ZnTmCsTe₃ (space group Cmcm, #63) by r2SCAN+D3 -> E_f -1.29 eV atom⁻¹
Fe₂Ca₃Si₃O₁₂ (space group Ia3̄d, #230) by vdW-DF-cx -> bulk modulus B 146 GPa; vs experimental value: bulk modulus 159 GPa (andradite, single crystal, isothermal, static compression)
cubic SrGeO₃ by SCAN -> V/N 11.0 Å^3/atom; vs experimental value: SrGeO3 (C2/c): volume 15.91 Å³/atom (293 K, diffraction)
Zn3As2 (space group P42/nmc) by optB88-vdW -> E_f -0.15 eV atom⁻¹; vs experimental value: formation enthalpy -136 kJ/mol
BiAgCs₂Cl₆ double perovskite (space group Fm3̄m, #225) by PBE+D3 -> a 10.803 Å; vs experimental value: a = 10.775 Å (powder X-ray diffraction at room temperature)
CdSb (space group Pbca, #61) by BLYP -> a 6.892 Å, lattice constant b 8.568 Å, c 8.967 Å; vs experimental value: a = 6.471, b = 8.253, c = 8.526 Å (quoted from Almin, on the paper's own axes)
argyrodite Ag₈GeS₆ by DFT-r2SCAN -> cohesive energy 3.20 eV atom⁻¹
Bi2CdS4 (space group C2/m) by vdW-DF-cx -> V/N 24.0 Å^3/atom
scheelite-type NaIO4 (space group I41/a) by BLYP -> ε(0) 11.7; vs experimental value: static permittivity 6.3 (scheelite structure, polycrystal, 298 K)
AlB2-type CrB₂ by LAK -> bulk modulus B 242 GPa; vs experimental value: bulk modulus 228 GPa
MgS (space group F4̄3m, #216) by r2SCANh -> E_f -1.68 eV atom⁻¹; vs experimental value: MgS (Fm-3m): formation enthalpy -347 kJ/mol (298 K)
Pb₂V₃O₁₈Se₅ (space group Pnma, #62) by DFT-HSE06 -> a 17.319 Å, lattice constant b 10.759 Å, c 9.102 Å; vs experimental value: a = 17.013, b = 10.71, c = 9.059 Å (293 K, diffraction, on the paper's own axes)
Cu₃Ba₂O₄Cl₂ (space group I4/mmm, #139) by vdW-DF-cx -> longitudinal acoustic velocity (vL) 4.20 km/s, transverse sound velocity 2.18 km/s, Debye temperature 253 K
full-Heusler FeCo₂Si by BLYP -> V/N 11.6 Å^3/atom
antifluorite K₂S by BLYP -> calculated lowest direct bandgap 2.39 eV
olivine ZnTm₂S₄ by revPBE+D3 (remark: 4f levels left out) -> calculated lowest direct bandgap 2.37 eV; vs experimental value: band gap 3.6 eV (olivine type)
CsCl-type CsBr (space group Pm-3m) by revPBE -> bulk modulus B 9 GPa; vs experimental value: bulk modulus 16.7 GPa
Bi2Mo3O12 (space group P21/c) by rev-vdW-DF2 -> V/N 14.1 Å^3/atom; vs experimental value: volume 13.99 Å³/atom (diffraction)
TiCo₂Si (space group Fm3̄m, #225) by vdW-DF2 -> E_f -0.48 eV atom⁻¹; vs experimental value: formation enthalpy -245.6 kJ/mol, or -0.6364 eV/atom (powder, 298 K, high-temperature direct synthesis calorimetry)
Mg₂Si (space group Fm3̄m, #225) by r2SCANh -> V/N 21.1 Å^3/atom; vs experimental value: volume 21.22 Å³/atom (diffraction)
W₃Al₂O₁₂ (space group Pbcn, #60) by PBE+U -> E_f -2.55 eV atom⁻¹
Mn₂SiO₄ (space group Pnma, #62) by r2SCAN+D4 -> bulk modulus B 133 GPa; vs experimental value: bulk modulus 128.9 GPa (300 K, adiabatic, isotropic average)
omega-WB₂ by optB88-vdW -> elastic stiffness constant C33 642 GPa, elastic stiffness constant C44 207 GPa, elastic stiffness constant C66 217 GPa
cubic La2O3 (space group Ia-3) by r2SCAN0 -> E_f -3.75 eV atom⁻¹; vs experimental value: La2O3 (hexagonal, P-3m1): formation enthalpy -428.7 kcal/mol (298.15 K)
Cr₃B₄ (space group Immm, #71) by RPBE -> V/N 8.1 Å^3/atom; vs experimental value: volume 8.20 Å³/atom (diffraction)
otavite (CdCO₃) by DFT-HSE06 -> V/N 11.6 Å^3/atom; vs experimental value: volume 11.39 Å³/atom (diffraction)
B2 NiTi by DFT-r2SCAN -> a 2.988 Å; vs experimental value: a = 3.01 Å (B2, approximate value, 50 at.% Ni)
delafossite CuFeO2 (space group R-3m) by BLYP -> spin moment at the Fe site 3.59 Bohr magnetons; vs experimental value: ordered moment 4.4 μB (delafosite, for Fe)
body-centered cubic K by RPBE -> aggregate shear modulus 1.12 GPa, E_iso 2.99 GPa, aggregate Poisson's ratio 0.342, elastic stiffness constant C11 3.6 GPa, elastic stiffness constant C12 2.9 GPa, elastic stiffness constant C13 2.9 GPa; vs experimental value: shear modulus 1.3 GPa (bcc), Young's modulus 3.53 GPa (bcc), Poisson's ratio 0.35 (bcc, 298 K, annealed), C11 3.7 GPa (300 K), C12 3.15 GPa (bcc, single crystal, 295 K, adiabatic)
In₂HgSe₄ (space group I4̄, #82) by r2SCAN+D3 -> E_f -0.59 eV atom⁻¹
Ba4Ga4SnSe12 (space group P-421c) by PBE0 -> a 13.800 Å, c 6.528 Å; vs experimental value: a = 13.607, c = 6.51 Å (153 K, diffraction)
hexagonal Laves phase Os₂La by BEEF-vdW -> V/N 19.6 Å^3/atom; vs experimental value: Os2La (Fd-3m): volume 19.29 Å³/atom (diffraction)